Task: estimate the SevenNet-0 (machine-learned potential) result for rhombohedral CdHg6S7 (R3m).
Answer: volume 27.0 Å³/atom

Task: estimate the r2SCAN+SOC result for Ba2Ag (I4/mcm).
Answer: volume 43.8 Å³/atom

Task: estimate the PBEsol result for tetragonal BeAl2SiP4 (I-42m).
Answer: volume 18.5 Å³/atom

Task: estimate the PBEsol result for cubic CrFeCoSi (F-43m).
Answer: volume 10.8 Å³/atom

Task: estimate the PET-OMat-S (machine-learned potential) result for hexagonal Ti4InC2P (P-6m2).
Answer: volume 13.9 Å³/atom

Task: estimate the HSE06 result for cubic Zn2Si (Fm-3m).
Answer: volume 17.2 Å³/atom

Q: What does HISS+SOC give for monoclinic BaAs3 (C2/m)?
A: The volume is 27.7 Å³/atom.

Q: What does r2SCAN-L give for trigonal V2Ru (P-3m1)?
A: The volume is 13.4 Å³/atom.

Q: What does PBEsol give for orthorhombic FePSe (Pmn2_1)?
A: The volume is 14.3 Å³/atom.

Q: What does PBEsol give for LaCu2Zn2 (Fmmm)?
A: The volume is 17.6 Å³/atom.

Task: estimate the HSE06 result for BeZnS2 (Pmn21).
Answer: volume 16.9 Å³/atom

Task: estimate the PBEsol+D3 result for orthorhombic KHg2InSe4 (I222).
Answer: volume 28.2 Å³/atom

Q: What does LDA give for hexagonal LuCuO2 (P6_3/mmc)?
A: The volume is 13.9 Å³/atom.

Q: What does r2SCAN give for trigonal ordered Rb0.5Na0.5AgSe (P-3m1)?
A: The volume is 25.6 Å³/atom.

Q: What does BLYP give for ZrTe2 (Fd-3m)?
A: The volume is 35.3 Å³/atom.

Q: What does r2SCAN give for chalcopyrite magnesium silicon arsenide (+0.8% isotropic strain within the (100) plane)?
A: The volume is 23.6 Å³/atom.

Q: What does r2SCAN+D3(BJ) give for AsSeCl (P3m1) (at 2 GPa)?
A: The volume is 22.6 Å³/atom.

Q: What does HSE06 give for rhombohedral W3N2 (R-3c)?
A: The volume is 11.2 Å³/atom.

As measured, Fe (Im-3m) has a volume of 11.73 Å³/atom (diffraction).
Task: estimate the EAM (force field) result for ω-elemental iron.
Answer: volume 11.8 Å³/atom

Q: What does PBEsol give for tetragonal Sr3Sc2O5S (P4/mmm) (+2.25% isotropic strain within the (001) plane)?
A: The volume is 16.3 Å³/atom.

Q: What does PBEsol give for In4GaAl3Sb8 (P-4m2)?
A: The volume is 31.7 Å³/atom.

Q: What does PET-OMat-S (machine-learned potential) give for hexagonal Ti6RhTe2 (P-62m)?
A: The volume is 18.1 Å³/atom.

Q: What does r2SCAN+SOC give for TiW6Ga (Amm2)?
A: The volume is 15.8 Å³/atom.

Task: estimate the PET-MAD-S 1.6 (machine-learned potential) result for hexagonal TiNbSiC (P6_3mc).
Answer: volume 13.4 Å³/atom